Computed values

* intermetallic ScPtNiZn (space group F222): PBEsol volume 14.3 Å³ per atom
* BaCdCu2Zn (space group I-4m2), on the lattice of BaCdAu2Zn: HSE06 density of states within about 0.2 eV of the Fermi level 0.397 states/eV per atom
* LiMgInO₃ (lithium magnesium indium oxide) (space group Imm2): PBEsol mean electron effective mass 0.30 electron masses
* CoPt3O6 (space group Cmmm): vdW-DF2 (remark: not the ground state) net magnetic moment 0.30 μB per atom
* intermetallic ZrAuAg₂ (space group I4/mmm): PBEsol density of states within about 0.2 eV of the Fermi level 0.598 states/eV per atom, mean Fermi velocity 4.170 10⁵ m/s, shear modulus (Hill average) 43.41 GPa, Young's modulus (Hill average) 118.3 GPa, elastic constant C11 183.4 GPa, elastic constant C12 123.8 GPa
* intermetallic Ti₆Nb₂MoNi₃ (space group Cmmm): HSE06 volume 15.1 Å³ per atom
* 3R-NbS₂, +0.5% isotropic strain within the (0001) plane: PBEsol+DMFT largest lasting moment of a d shell in the paramagnet 0.262 μB, largest instantaneous moment of a d shell 1.691 μB, mass enhancement of the quasiparticles 1.188
* GaAl₂P₃ (gallium aluminum phosphide) (space group I4̄m2), +2% isotropic strain within the (001) plane: LDA calculated band gap 1.27 eV
* MgTi5 (space group P-6m2), at 5 GPa: PET-OMAD-S (machine-learned potential) volume 16.5 Å³ per atom
* intermetallic FePt₂Ni (space group P4/mmm), -0.5% isotropic strain within the (001) plane: r2SCAN+rVV10 density of states within about 0.2 eV of the Fermi level 0.597 states/eV per atom, mean Fermi velocity 4.349 10⁵ m/s, spin polarisation near the Fermi level -54.18 %, largest spin moment on one atom 3.441 μB
* ilmenite-type ZnGeO3 (space group R-3), +3% biaxial strain in the (11-20) plane: r2SCAN long-wavelength refractive index (mean over directions) 2.011
* W₂ZrTiN₄ (tungsten zirconium titanium nitride) (space group P3m1): PET-OMAD-S (machine-learned potential) shear modulus (Hill average) 144.2 GPa, Young's modulus (Hill average) 371.0 GPa, elastic constant C11 492.2 GPa, elastic constant C12 194.6 GPa, elastic constant C13 190.2 GPa, elastic constant C33 475.9 GPa
* intermetallic ZrPt₂Cu (space group I4/mmm): HSE06 volume 15.6 Å³ per atom
* CdGaSbTe (space group R3m): PBEsol (remark: without LO-TO splitting) highest zone-center phonon frequency 206 cm⁻¹
* In₃AuO₆ (indium gold oxide) (space group P1̄): PBEsol transverse speed of sound in a polycrystal 2.580 km/s, elastic Debye temperature 373.2 K
* Sc2AlO (space group P63/mmc): MACE-MPA-0 (machine-learned potential) lowest optical phonon at the zone centre (negative if imaginary) 92.60 cm⁻¹
* loellingite FeAs₂, under 4 GPa pressure: r2SCAN longest distance from Fe to its first shell of neighbours 2.344 Å, change in volume -2.484 %
* Ca₄N₂ClI (space group R3̄m): HSE06 lowest optical phonon at the zone centre (negative if imaginary) 61.93 cm⁻¹
* Na2CdOTe (space group P4/mmm): PBEsol shear modulus (Hill average) 29.04 GPa, Young's modulus (Hill average) 73.38 GPa, elastic constant C11 87.42 GPa, elastic constant C12 15.76 GPa, elastic constant C13 40.08 GPa, elastic constant C33 113.3 GPa
* SnGeS₃ (space group R3̄): r2SCAN+rVV10 (remark: doubtful: it relaxed to a cell whose proportions differ from the given one's by over 8%) volume 23.7 Å³ per atom [expt.: SnGeS3 (P21/c): volume 24.47 Å³/atom (diffraction)]
* ordered Sn₀.₃₇₅Si₀.₁₂₅Ge₀.₅ (space group Cm), uniaxially strained by -3% along [001]: PBEsol lowest optical phonon at the zone centre (negative if imaginary) 25.15 cm⁻¹
* LuSc3O6 (space group R-3): PBEsol0+SOC calculated band gap 6.60 eV
* SrCaNCl (space group P6₃mc): r2SCAN mean electron effective mass 0.72 electron masses
* intermetallic Ta₃Ga (space group Pm3̄n): PBEsol formation energy -0.10 eV per atom
* Sn2TiS2Se4 (space group P3m1): HISS calculated band gap 1.20 eV
* KZnP (potassium zinc phosphide) (space group P4/nmm): r2SCAN0 calculated band gap 2.02 eV
* TiTaGe (titanium tantalum germanide) (space group I4/mmm): MACE-MPA-0 (machine-learned potential) formation energy -0.47 eV per atom
* Ti4Al3 (space group P6/mmm), +1.5% shear strain between [1-100] and [0001]: HISS (remark: without LO-TO splitting) highest zone-center phonon frequency 509 cm⁻¹
* NaLaOsH₆ (sodium lanthanum osmium hydride) (space group F4̄3m): HLE16 (remark: doubtful) mean electronic relative permittivity 6.744, long-wavelength refractive index (mean over directions) 2.597
* NaMgBi (space group F-43m): PET-OMAD-S+D3(BJ) (machine-learned potential) formation energy -0.33 eV per atom
* Zr2AgAl (space group P4/mmm), +1% uniaxial strain along [110]: r2SCAN+SOC volume 19.4 Å³ per atom
* NbMoN (niobium molybdenum nitride) (space group P4/nmm), +1% isotropic strain within the (001) plane: r2SCAN (remark: without LO-TO splitting) highest zone-center phonon frequency 588 cm⁻¹